{"compound": "ZnMg₃O₄", "space_group": "Cmmm, orthorhombic", "system": "-3% biaxial strain parallel to (001), zero out-of-plane strain", "method": "HSE06@PBE", "computed minimum vertical band gap [eV]": 5.880}
{"compound": "Al₂AsSb", "space_group": "R3m, rhombohedral", "system": "+2% (11-20) biaxial strain", "method": "LDA", "computed minimum vertical band gap [eV]": 0.310}
{"compound": "W₄SeS₇", "space_group": "Cm, monoclinic", "system": "-0.8% (100) biaxial strain", "method": "GGA-PBE", "computed minimum vertical band gap [eV]": 1.421}
{"compound": "Ge₆SiO₈", "space_group": "P6₃mc, hexagonal", "method": "r²SCAN", "computed minimum vertical band gap [eV]": 3.011}
{"compound": "AlScO₃", "space_group": "C2/m, monoclinic", "method": "GGA-PBE", "computed minimum vertical band gap [eV]": 4.445}
{"compound": "CdI2-type MgI2", "space_group": "P-3m1", "method": "GW (G₀W₀@PBE)", "computed minimum vertical band gap [eV]": 5.445}
{"compound": "NbScO₄", "space_group": "Cmmm, orthorhombic", "system": "-2.4% (010) biaxial strain", "method": "GGA-PBE", "computed minimum vertical band gap [eV]": 2.278, "measured": "unstrained NbScO4 (monoclinic wolframite-type, P2/c): band gap 4.8 eV (powder, UV-vis diffuse reflectance)"}
{"compound": "ZnBe₃S₂Te₂", "space_group": "R3m, rhombohedral", "method": "GGA-PBE", "computed minimum vertical band gap [eV]": 1.661}
{"compound": "Bi3AlO6", "space_group": "R3", "system": "-1.5% biaxial strain in the (0001) plane", "method": "PBE0@PBE", "computed minimum vertical band gap [eV]": 4.350}
{"compound": "GeSiO₄", "space_group": "Cmmm, orthorhombic", "system": "uniaxially strained by +3% along [010]", "method": "GW (G₀W₀@LDA)", "computed minimum vertical band gap [eV]": 5.164}
{"compound": "hexagonal La₂O₃", "space_group": "P-3m1, trigonal", "system": "uniaxial [11-20] strain of +3%, laterally clamped", "method": "HSE06@PBE", "computed minimum vertical band gap [eV]": 5.834, "measured": "La2O3 (C-form, Ia-3): optical gap 5.6 eV (film, onset of strong absorption, UV absorption edge)"}
{"compound": "Al₃Ga₂YN₆", "space_group": "Cm, monoclinic", "method": "HSE06@PBE", "computed minimum vertical band gap [eV]": 3.846}
{"compound": "TiHfO₄", "space_group": "P-4m2, tetragonal", "system": "in the HfZrO₄ lattice", "method": "HSEsol", "computed minimum vertical band gap [eV]": 3.647}
{"compound": "HfBaO₂F₂", "space_group": "R3m, rhombohedral", "system": "under 1.5 GPa pressure", "method": "GGA-PBE", "computed minimum vertical band gap [eV]": 4.705}
{"compound": "ferroelectric NbLiO₃", "space_group": "R3c, rhombohedral", "system": "strained +6.75% in shear between [1-100] and [0001]", "method": "HSE06@PBE", "computed minimum vertical band gap [eV]": 5.329, "measured": "unstrained NbLiO3 (R3c): smallest direct gap 3.9 eV (single crystal, 298 K, direct transition)"}
{"compound": "CdPbZr2S6", "space_group": "Pmm2", "method": "GGA-PBEsol", "computed minimum vertical band gap [eV]": 0.662}
{"compound": "BaBrI", "space_group": "F-43m, cubic", "system": "under 2 GPa pressure", "method": "r²SCAN", "computed minimum vertical band gap [eV]": 4.509, "measured": "BaBrI (Pnma) at ambient pressure: optical gap 5.3 eV (78 K)"}
{"compound": "Al₂CuAuO₄", "space_group": "P-6m2, hexagonal", "method": "HSE06+D3(BJ)-ATM", "computed minimum vertical band gap [eV]": 2.961}
{"compound": "TiPbSr₂O₆", "space_group": "I4/m, tetragonal", "method": "HSEsol", "computed minimum vertical band gap [eV]": 3.173}
{"compound": "Sn2Ge3SiN8", "space_group": "C2", "system": "+3.6% biaxial strain in the (001) plane, other dimensions held", "method": "PBE0@PBE", "computed minimum vertical band gap [eV]": 2.441}
{"compound": "LiKTe₂", "space_group": "P6₃/mmc, hexagonal", "method": "r²SCAN", "computed minimum vertical band gap [eV]": 0.309}
{"compound": "GeHf₅N₈", "space_group": "F-43m, cubic", "method": "HSE06@PBE", "computed minimum vertical band gap [eV]": 1.872}
{"compound": "MgZnO2", "space_group": "Cm", "system": "+1% biaxial strain in the (100) plane", "method": "HSE06+D3(BJ)-ATM", "computed minimum vertical band gap [eV]": 3.729, "measured": "MgZnO2 (alloy, P63mc): band gap 4.5 eV (film)"}
{"compound": "ZrSiO₄", "space_group": "I4₁md, tetragonal", "method": "HSE06@PBE", "computed minimum vertical band gap [eV]": 5.091}